Computed values

With r²SCAN+SOC, we obtain for the (001) surface of HfTiN2 (space group Pmmn) (6.2 Å film) a computed bandgap of 0.0 eV.
Calculations on Sn₂Ge₅C (space group Pm) with PBEsol yield a computed bandgap of 0.0 eV.
Calculations on a sheet of HfSnS2Te2 (space group Pm) (2 layers) with PBEsol yield a computed bandgap of 0.0 eV.
Calculations on a 2D slab of Ge₂AsP with HSE06 yield a computed bandgap of 2.2 eV.
With LAK, we obtain for Sc3Al2N5 (space group R-3m) a computed bandgap of 1.1 eV.
Calculations on a (001) surface slab of WMo₂ (film thickness ~13 Å, {110}-oriented with respect to the parent cubic axes, Ru in place of the outermost Mo) with PBE yield a computed bandgap of 0.0 eV.
As measured, MgZn3O4 (alloy, P63mc) has a band gap of 3.83 eV (film, optical absorption). Calculations on a (11-20) slab of MgZn₃O₄ (space group R3m) (6.5 Å thick film) with HSEsol yield a computed bandgap of 3.3 eV.
With HSE06@PBE, we obtain for LiSr₂Ca₂GaAs₄ (space group Cm) a computed bandgap of 0.6 eV.
With r²SCAN, we obtain for the (110) surface of Ga2SeS (space group Pmn21) (10.4 Å film) a computed bandgap of 1.8 eV.
Measurements on ZnSe0.5Te0.5 (alloy, F-43m) find a band gap of 2.12 eV. Calculations on Zn₂TeSe (space group P-4m2) with B3PW91 yield a computed bandgap of 2.1 eV.
Experiment gives bulk InSb (zinc blende, F-43m) a band gap of 0.17 eV (300 K, FTIR transmittance). With r²SCAN, we obtain for a (11-20) slab of wurtzite indium antimonide (4.6 Å thick film) a computed bandgap of 1.6 eV.
With BLYP, we obtain for In₂AsN (space group P-4m2) a computed bandgap of 0.0 eV.
With WC, we obtain for SnGeTe₂ (space group Pm) (remark: doubtful: the gap is so narrow that the bands may be crossed or inverted) a computed bandgap of 0.1 eV.
In experiments on bulk HfO2 (monoclinic, P21/c), the band gap is 6.0 eV (approximate). Calculations on a (1 0 0) slab of tetragonal hafnium oxide (3.6 Å thick film) with HSE06@PBE yield a computed bandgap of 5.6 eV.
Calculations on Al2In4As5P (space group P1) with MS2 yield a computed bandgap of 0.8 eV.
With HSE06@PBE, we obtain for Sn₃S₄Se₂ (space group C2/m) a computed bandgap of 1.5 eV.